Computed values

PBEsol predicts that Ge3As4 [Fd-3m] has a volume of 22.1 Å³/atom.
PET-OMat-S (machine-learned potential) predicts that La2CoCuSb4 [P-4m2] has a volume of 24.7 Å³/atom.
PBE predicts that tetragonal Ni$_{12}$LiAl$_{3}$ [P4/mmm] has a volume of 11.2 Å³/atom.
PBEsol+SOC predicts that rock-salt LaN [Fm-3m] has a volume of 18.1 Å³/atom. In experiments on it, the volume is 18.30 Å³/atom (diffraction).
PBE gives BaCaHf2O6 [Fm-3m] a volume of 14.3 Å³/atom.
MACE-MPA-0 (machine-learned potential) gives δ-Pd$_{2}$Al$_{3}$ a volume of 16.2 Å³/atom.
PBE gives cubic YGe$_{2}$TaO$_{6}$ [Fm$\bar{3}$m] a volume of 14.4 Å³/atom.
PET-OMAD-S (machine-learned potential) predicts that HfO2 [P42/nmc] has a volume of 10.9 Å³/atom. As measured, HfO2 (P21/c) has a volume of 11.53 Å³/atom (diffraction).
PBEsol predicts that Ca2NiMoO6 [Fm-3m] has a volume of 11.4 Å³/atom.
PET-OMat-S (machine-learned potential) gives beta-Mn2V2O7 [C2/m] a volume of 13.3 Å³/atom. In experiments on it, the volume is 12.85 Å³/atom (diffraction).
CHGNet 0.3.0 (machine-learned potential) gives WTiO4 [Cmmm] (remark: doubtful: it relaxed to a cell whose proportions differ from the given one's by over 8%) a volume of 11.5 Å³/atom.
PBE+D3(BJ) predicts that NbW3Se8 [Pmm2] has a volume of 20.1 Å³/atom.